Calculated properties

Crystal  Space group  Method  Volume per atom [Å³ per atom]  experiment
ZnCuGe2O6  C2/c, no. 15  r2SCAN+U  11.1  -
ordered Na0.5Li0.5H  R-3m, no. 166  r²SCAN  10.9  -
Y6Sn2ON  Fm-3m  r²SCAN  21.8  -
Pt5WV4  P4/mmm, no. 123  r²SCAN  14.5  -
PtRh5Mo2  Amm2, no. 38  r²SCAN  14.2  -
Sn3Au7  C2/m, no. 12  r²SCAN  20.4  -
CoFeP2  Pmc21, no. 26  r²SCAN  11.2  -
ordered W0.5Mo0.5Te2  P-6m2, no. 187  r2SCAN+rVV10  25.7  -
CuNi9Sc2  P4/mmm, no. 123  r²SCAN  11.8  -
V2K4O5Se2  C2/m, no. 12  r²SCAN  22.0  -
C10H8ClCuN2S  P-1, no. 2  r2SCAN+rVV10  10.8  volume 11.48 Å³/atom (298 K, diffraction)
Sr2GaSi3  Fmmm  r²SCAN  23.1  -
PaMg3Li2Se6  C2/m, no. 12  r²SCAN  21.7  -
CeIrIn2  Cmcm  r²SCAN  22.9  -
FeV3Zr2  R-3m, no. 166  r²SCAN  16.1  -
AlPt7Si2  I4/mmm, no. 139  r²SCAN  15.2  -
GaIn2Cu3Se6  C2, no. 5  r²SCAN  23.6  -
RbGeSbSe3  P21/m  r2SCAN+rVV10  30.3  -
AlEuF5  Immm, no. 71  r²SCAN  15.0  -
YMg3Ni7Rh  R3m  r²SCAN  13.8  -
Rh2RuPaH  P4/mmm, no. 123  r²SCAN  13.4  -
Ga4Pd3IrY2  P-4m2, no. 115  r²SCAN  18.1  -
C4H3BrN2O  P21/c, no. 14  r2SCAN+rVV10  11.2  volume 11.87 Å³/atom (173 K, diffraction)
Tl2CsTeSe  P21/m, no. 11  r2SCAN+rVV10  38.1  -